{"formula": "ZnV2O6 (zinc metavanadate)", "sg": "C2/m", "xc": "HSEsol", "magnetic moment per atom [μB per atom]": 0.00}
{"formula": "Li7Ag32AuF40", "sg": "P2", "xc": "HSE", "theoretical bandgap energy [eV]": 1.19}
{"formula": "IrSi2", "sg": "C2/m", "xc": "r²SCAN", "density [g/cm^3]": 9.30, "E_hull (compound itself excluded from the hull) [meV/atom]": 42, "cohesive energy (E_coh) [eV atom⁻¹]": 6.04, "density of states at the Fermi level [per eV per atom]": 0.14}
{"formula": "K6MnSb5S12", "sg": "C2", "xc": "r2SCAN+rVV10", "shear modulus [GPa]": 9, "Young's modulus [GPa]": 23}
{"formula": "Ba4Au2Sc2HfO8", "sg": "C2/m", "xc": "r²SCAN", "E_form [eV atom⁻¹]": -3.03}
{"formula": "Zr4ON3", "sg": "Pm-3m", "xc": "GGA-PBEsol", "B0 [GPa]": 261}
{"formula": "Li2SnF6", "sg": "P-31m", "xc": "r2SCAN+rVV10, without spin-orbit coupling, over all directions", "effective mass of electrons [m_e]": 0.80}
{"formula": "MnFe5Si4", "sg": "R-3m", "case": "(11-20) slab", "xc": "r²SCAN", "surface energy per unit area [J/m²]": 2.08}
{"formula": "CeCoGa", "sg": "C2/m", "case": "(20-1) slab, spin-paired calculation", "xc": "GGA-PBEsol", "E_vac − EF [eV]": 2.48}
{"formula": "ZrTaS", "sg": "P4/nmm", "xc": "r2SCAN+rVV10", "shear modulus [GPa]": 69, "Young's modulus [GPa]": 175}
{"formula": "Li2ZrO3 (lithium zirconate)", "sg": "C2/m", "xc": "r²SCAN", "cell volume per atom [Å^3/atom]": 10.3}
{"formula": "tolovkite (IrSbS)", "sg": "P213", "case": "start: r²SCAN", "xc": "G0W0@r2SCAN", "minimum direct G0W0 band gap (r2SCAN starting point) [eV]": 2.18, "G₀W₀/r²SCAN gap difference Eg(direct) − Eg(fundamental) [eV]": 0.17}
{"formula": "Mg3ZnO4", "sg": "P63/mmc", "xc": "a search for surface states (r2SCAN)", "theoretical Eg(surface, semilocal) [eV]": 2.70}
{"formula": "TiAl2Ge", "sg": "I4/mmm", "xc": "LDA", "B0 [GPa]": 122}
{"formula": "L10 TiGa", "sg": "P4/mmm", "xc": "r²SCAN", "B0 [GPa]": 128}
{"formula": "BaCd2BeO4", "sg": "I-42m", "case": "(102) slab", "xc": "r²SCAN", "IP [eV]": 4.62}
{"formula": "Sc4Zr2Cu8Be12Zn3", "sg": "C2/m", "xc": "r²SCAN", "cell volume per atom [Å^3/atom]": 12.5}
{"formula": "Li2Ta5Ru3Ir3Al2Sn3", "sg": "C2", "case": "(010) slab", "xc": "r²SCAN", "remark": "may be polar", "surface energy per unit area [J/m²]": 2.44}
{"formula": "Dy10TiSi9O34", "sg": "Cm", "case": "(31-2) slab", "xc": "r²SCAN", "remark": "may be polar", "surface energy per unit area [J/m²]": 1.40}
{"formula": "C14 HfAl2", "sg": "P63/mmc", "case": "(11-23) slab", "xc": "r²SCAN", "surface energy per unit area [J/m²]": 1.92}
{"formula": "Be2Al5Si2As9", "sg": "C2", "xc": "HSE", "magnetic moment per atom [μB per atom]": 0.00}
{"formula": "Ti5Ta2N8", "sg": "P-1", "xc": "GGA-PBEsol", "E_form [eV atom⁻¹]": -1.66}
{"formula": "Ba2Gd5Sb5Te2", "sg": "I4/mmm", "case": "(001) slab", "xc": "r²SCAN", "E_vac − EF [eV]": 2.46}
{"formula": "BeSiO3", "sg": "Ibam", "xc": "r²SCAN", "shear modulus [GPa]": 65, "Young's modulus [GPa]": 157}
{"formula": "Nb2C (diniobium carbide)", "sg": "P-3m1", "case": "(01-11) slab", "xc": "r2SCAN+rVV10", "surface energy per unit area [J/m²]": 2.75}
{"formula": "Cd7Zn2(OH)Se2S6Cl", "sg": "Cmc21", "case": "(010) slab", "xc": "HSE06, as a correction to r2SCAN+rVV10", "HSE06 ionization potential of the most stable surface [eV]": 7.26, "electron affinity χ calculated with HSE06 [eV]": 5.29}
{"formula": "Na2USiO6", "sg": "P42/m", "lab value": "Na2USiO6 (I41/acd): volume 13.52 Å³/atom (diffraction)", "xc": "r²SCAN", "cell volume per atom [Å^3/atom]": 13.4}
{"formula": "K7Na8MoC16", "sg": "Pm", "xc": "r²SCAN", "cell volume per atom [Å^3/atom]": 18.4}
{"formula": "CuMoO4 (copper molybdate)", "sg": "Cmcm", "xc": "HSE", "theoretical min. direct gap [eV]": 3.71}
{"formula": "SrZrN2", "sg": "P4/nmm", "case": "(001) slab", "xc": "r²SCAN", "surface energy per unit area [J/m²]": 0.93}
{"formula": "Cs15LiPd8I16Cl32", "sg": "Cm", "xc": "HSEsol", "cell volume per atom [Å^3/atom]": 32.6}
{"formula": "BaMo2O5F4", "sg": "P21", "xc": "r2SCAN+rVV10", "shear modulus [GPa]": 25, "Young's modulus [GPa]": 62}